EAM (force field) run on Ni4Au2Ag3 (space group C2/m) finished: V/N = 15 Å3/atom
GGA-PBEsol run on rock-salt RbF (space group Fm-3m, no. 225) finished: V/N = 22 Å3/atom [lab value: volume = 22.43 Å³/atom (diffraction)]
PET-MAD-S 1.6+D3(BJ) (machine-learned potential) run on Fr2KI3 (space group P-3m1), P-3m1 order with 17% unlike pairs finished: V/N = 54 Å3/atom
GGA-PBEsol run on PdFeS2 (space group P-6m2, no. 187), -3% [0001] uniaxial strain finished: V/N = 14 Å3/atom
r2SCAN+D3(BJ) run on SnNbS2Se2 (space group P-3m1, no. 164) finished: V/N = 22 Å3/atom
GGA-PBEsol run on Zn3MgTeSe3 (space group Cm, no. 8) finished: V/N = 25 Å3/atom
GGA-PBEsol run on Mo3V2 (space group P4/mmm) finished: V/N = 14 Å3/atom
AM05 run on NiB2SiO6 (space group R-3) finished: V/N = 8 Å3/atom